r²SCAN predicts that hexagonal B1 Be1 Ca1 Ir3 [P-6m2, No. 187] has a V/N of 13.7 A^3/atom.
r²SCAN gives TiMnAl2 [P4/mmm] a V/N of 14.9 A^3/atom.
HSE predicts that tetragonal Au1 Ca1 H1 [P4/nmm, No. 129] has a V/N of 17.6 A^3/atom.
r²SCAN predicts that LuTc2Si2 [I4/mmm] has a V/N of 16.6 A^3/atom.
r2SCAN+rVV10 gives orthorhombic As2 Ca2 Cd1 [Cmc21, No. 36] a V/N of 25.0 A^3/atom. In the lab, it shows a volume of 25.44 Å³/atom (296 K, diffraction).
r²SCAN gives tetragonal Hf1 Mo1 Nb4 Sn2 [P-4m2, No. 115] a V/N of 18.7 A^3/atom.
r²SCAN gives cubic Ga1 Nb6 Pb1 [Pm-3, No. 200] a V/N of 18.2 A^3/atom.
r²SCAN gives rhombohedral Al2 Li3 O12 Ta3 [R3, No. 146] a V/N of 9.9 A^3/atom.
r2SCAN+rVV10 gives triclinic Cl4 Nb1 O2 W1 [P-1, No. 2] a V/N of 19.5 A^3/atom.
r²SCAN predicts that tetragonal N2 Te1 Th2 [I4/mmm, No. 139] has a V/N of 22.2 A^3/atom. Experiment gives it a volume of 21.81 Å³/atom (diffraction).
r2SCAN+rVV10 predicts that orthorhombic silver antimony selenide [Cmc21, No. 36] has a V/N of 26.0 A^3/atom.
r²SCAN predicts that tetragonal Lu3 Pb2 Sc1 Te2 [P4/mmm, No. 123] has a V/N of 27.9 A^3/atom.
HSE gives ilmenite-type calcium metaplumbate [R-3, No. 148] a V/N of 14.3 A^3/atom.
r2SCAN+rVV10 predicts that tetragonal Os2 Sc1 Si2 [I4/mmm, No. 139] has a V/N of 15.8 A^3/atom.
r2SCAN+rVV10 gives tetragonal As1 Nb3 O16 Y4 [P-4, No. 81] a V/N of 12.1 A^3/atom.
r2SCAN+rVV10 predicts that hexagonal Hg1 N5 Si2 Ti2 [P-6m2, No. 187] has a V/N of 11.7 A^3/atom.
r2SCAN+rVV10 predicts that triclinic S4 Sb1 Tl3 [P-1, No. 2] has a V/N of 27.5 A^3/atom. As measured, S4 Sb1 Tl3 (P1) has a volume of 27.74 Å³/atom (diffraction).
r2SCAN+rVV10 gives CsCu2Cl3 [Cmcm] a V/N of 24.6 A^3/atom. In experiments on CsCu2Cl3 (Cmcm), the volume is 26.32 Å³/atom (diffraction).
r2SCAN+D4 gives TiGeTe6 [C2/m] a V/N of 30.2 A^3/atom.
r²SCAN predicts that monoclinic N3 S1 Sc4 [C2/m, No. 12] has a V/N of 12.8 A^3/atom.
r2SCAN+rVV10 gives tetragonal Ba1 Hf1 O6 Sr1 Zr1 [P4mm, No. 99] a V/N of 14.3 A^3/atom.
r²SCAN predicts that Cs2SnBi2 [Ibam] has a V/N of 50.7 A^3/atom.
r²SCAN predicts that Ba2NCl [R-3m] has a V/N of 27.8 A^3/atom.
r²SCAN predicts that orthorhombic ordered Ga0.5Al0.5Cl2 [Pnna, No. 52] has a V/N of 27.7 A^3/atom.